Simulation summary

When a magnesium dopant on a lanthanum site (Mg$_{\mathrm{La}}$) in Cu$_{2}$BiLaO$_{2}$Se$_{2}$ in #99 is calculated with r2SCAN with HSE06 band edges, the ε(0/−) − E$_{v}$ is 0.01 eV and the E$_{c}$ − ε(0/−) is 1.00 eV.
When the (110) face of gugiaite (BeCa$_{2}$Si$_{2}$O$_{7}$) (outermost layer Ca, subsurface 2 O and, on the other side, outermost layer SiO, subsurface 2 O) is calculated with r2SCAN, the averaged surface energy E$_{surf}$ is 1.28 J m-2, the offset of occupied surface levels above the VB edge is 0.41 eV, the energy of the lowest unoccupied surface state below the CBM is 0.91 eV and the isotropic part of the mean tensile surface stress is -0.4 N/m.
We ran r2SCAN+rVV10 on MoK$_{2}$OCl$_{5}$ in #62 and found that its cell volume per atom is 24 Å3/atom. As measured, it has a volume of 25.21 Å³/atom (diffraction).
When Sb on Sn's site in ZnIn2SnP4 in I-42m is calculated with r2SCAN with HSE06 band edges, the zero-phonon line for hole capture in charge state 0 is 1.15 eV, the d$_{FC}$ (hole capture, initial charge state 0) is 0.23 eV, the mean phonon energy ħω for hole capture at q = 0 is 31 meV, the lower bound to the Huang-Rhys S factor for hole capture at a centre in charge state 0 is 7.6, the classical barrier for nonradiative hole capture in charge state 0 is 0.90 eV and the emission peak energy for radiative hole capture in charge state 0 is 0.92 eV.
When N on S's site in AgInSeS in Cc is calculated with r2SCAN+rVV10 with HSE06 band edges, the ε(0/−) − E$_{v}$ is 0.54 eV and the E$_{c}$ − ε(0/−) is 0.69 eV.
When S vacancy in CuInSeS in Cc (in the growth that favours it most) is calculated with r2SCAN with HSE06 band edges, the E$_{form}$ (E$_{F}$ at midgap) is 1.36 eV.
When an yttrium–vacancy defect pair (Y$_{\mathrm{Hf}}$–V$_{\mathrm{O}}$) in zircon-type HfSiO$_{4}$ is calculated with HSE06 (remark: shallow levels aren't counted), the maximum stable charge is 1 e and the q$_{min}$ (most negative stable charge) is -3 e.
When interstitial Cd in MgCdSe2 in P-4m2 is calculated with r2SCAN+rVV10 with HSE06 band edges (remark: further charges may be stable), the number of unpaired electrons per defect of charge +2 is 0.00, the number of unpaired electrons per defect of charge +1 is 1 and the number of unpaired electrons per defect of charge 0 is 0.00.